First-principles data

## Li2Sn2Se3 in P-1, Pd substituting for Li, 1 in 10
HSE06 hybrid DFT results
remark: doubtful: it includes the strain energy of another functional's geometry
substitution energy: 2.2 eV

## CoZr$_{3}$Hf$_{3}$Sb$_{2}$ in P-62m, Sc$_{Hf}$, 16.7% Sc doping
r2SCAN meta-GGA results
density of states within about 0.4 eV of the Fermi level: 0.813 states/eV per atom

## WTa$_{5}$ in Cmmm
BEEF-vdW results
density of states within about 0.2 eV of the Fermi level: 1.129 states/eV per atom

## Sc2BiO in P4/nmm, (100) surface, 10.5 Å film
HSE06 hybrid DFT results
work function: 3.2 eV

## Al$_{2}$Mo$_{3}$C in P4$_{1}$32, Cd$_{Al}$, 1/8 substitution
HSE06 hybrid DFT results
density of states within about 0.4 eV of the Fermi level: 0.461 states/eV per atom

## InSc$_{4}$GeC$_{2}$ in P-6m2, neutral V$_{C}$, 32-atom supercell, referenced to the pure elements
HSE06 hybrid DFT results
remark: doubtful: it includes the strain energy of another functional's geometry
formation energy: 1.6 eV

## RuV$_{2}$ in P-3m1
GGA-PBEsol results
bulk modulus: 258 GPa

## NiCrZnO$_{4}$ in Imma, N$_{O}$ (next to 1 Cr, 2 Ni and 1 Zn), 1/16 substitution
r2SCAN meta-GGA results
lattice constant a: 5.778 Å
lattice constant b: 5.830 Å
lattice constant c: 8.331 Å
mean distance from the doped site to its 4 nearest neighbours: 1.909 Å
change in volume per atom: -0.348 %

## Ga4Al2PBi5 in R3
PET-OMat-S (machine-learned potential) results
bulk modulus: 39 GPa

## AlRuVTa (110) surface in F-43m, 8.7 Å thin film
v2-sregTM results
magnetic moment: 0.5 μB/atom

## Ga$_{2}$AgPd$_{8}$ (110) surface in C2/m, 3.8 Å thin film
r²SCAN+SOC results
remark: doubtful: it includes the strain energy of another functional's geometry
surface energy: 1.6 J/m2

## velikite (SnHgCu$_{2}$S$_{4}$), Al$_{Sn}$, 1/4 substitution
HSE06 hybrid DFT results
calculated widest gap near the Fermi level: 0.950 eV
calculated gap between filled and empty levels: 0.000 eV
experiment: undoped SnHgCu2S4 (I-42m): band gap 0.9 eV (powder, diffuse reflectance)

## MoTiSe$_{2}$Te$_{2}$ in P3m1, As$_{Se}$ (next to 3 Ti), 1/8 substitution
PET-MAD-S 1.6 (machine-learned potential) results
remark: doubtful: it includes the strain energy of another functional's geometry
substitution energy: 1.6 eV

## RbFr$_{4}$Br$_{5}$ in Immm
HSE06 hybrid DFT results
calculated smallest direct gap: 4.986 eV

## InGaO2 in R-3m, (10-10) surface, 4.3 Å film
DFT-LDA results
remark: doubtful
work function: 5.0 eV

## HfTi2SiC4 in P3m1, Zr substituting for Ti (site 1 of 2), 1 in 8
LAK results
remark: doubtful: it includes the strain energy of another functional's geometry
substitution energy: 0.1 eV

## Mo$_{2}$SSe$_{3}$ in P3m1, neutral V$_{Se}$ (site 3 of 3), 24-atom supercell, referenced to the pure elements
DFT-LDA results
remark: doubtful: it includes the strain energy of another functional's geometry
formation energy: 3.2 eV

## BiAgCa in Pnma
SevenNet-l3i5 (machine-learned potential) results
highest zone-centre vibration of the computed cell: 141.2 cm⁻¹

## Ga$_{2}$AlIn$_{3}$As$_{3}$Sb$_{3}$ in P31m
GGA-PBEsol results
longitudinal speed of sound in a polycrystal: 4.090 km/s
transverse speed of sound in a polycrystal: 2.243 km/s
elastic Debye temperature: 243.8 K

## Hf$_{2}$Ge in I4/mcm, Zr$_{Hf}$, 1/16 substitution
rev-vdW-DF2 results
remark: doubtful: it includes the strain energy of another functional's geometry
substitution energy: -0.1 eV

## YPd5Si in P4/mmm, Au substituting for Pd (12-fold site), 1 in 20
WC results
density of states within about 0.4 eV of the Fermi level: 0.190 states/eV per atom

## InZnMoF$_{6}$ in P312, neutral V$_{F}$, calculated in a cell of 27 atoms
GGA-PBEsol results
largest spin moment on one atom: 2.020 μB

## ZnHg$_{3}$Se$_{4}$ in I-42m
r2SCAN meta-GGA results
bulk modulus: 53 GPa

## β-TaNO
SevenNet-l3i5 (machine-learned potential) results
formation energy: -1.9 eV/atom

## BaLaAu4 in I-4m2, Zn substituting for Au (site 1 of 2), 1 in 20
r²SCAN+SOC results
remark: doubtful: it includes the strain energy of another functional's geometry
substitution energy: 0.2 eV

## Pd$_{3}$Hf, (0001)-oriented film, t ≈ 12 Å, outermost Pd atoms replaced with Pt
TM results
work function: 5.2 eV

## PtTa (001) surface in Pmma, 5.0 Å thin film
GGA-PBEsol results
work function: 4.3 eV

## Rb$_{2}$Te$_{5}$ (001) surface in C2/m, 15.3 Å thin film
HSE06 hybrid DFT results
mean distance to the nearest neighbour: 3.079 Å
distance between the film's outermost nuclei: 13.44 Å
shortest distance between two atoms: 2.787 Å

## Ag$_{2}$PdY$_{3}$ (11-20) surface in P-3m1, 5.0 Å thin film
HSEsol results
work function: 3.1 eV

## AgSb$_{3}$ in R-3m
HSE06 hybrid DFT results
density of states within about 0.2 eV of the Fermi level: 0.456 states/eV per atom
mean Fermi velocity: 10.87 10⁵ m/s

## Ag$_{3}$SF$_{2}$ (010) surface in Immm, 7.3 Å thin film
GGA-PBEsol results
density of states within about 0.2 eV of the Fermi level: 0.254 states/eV per atom

## NbAuSe2 in P63/mmc, (11-20) surface, 8.5 Å film
r²SCAN+SOC results
remark: doubtful: it includes the strain energy of another functional's geometry
surface energy: 0.9 J/m2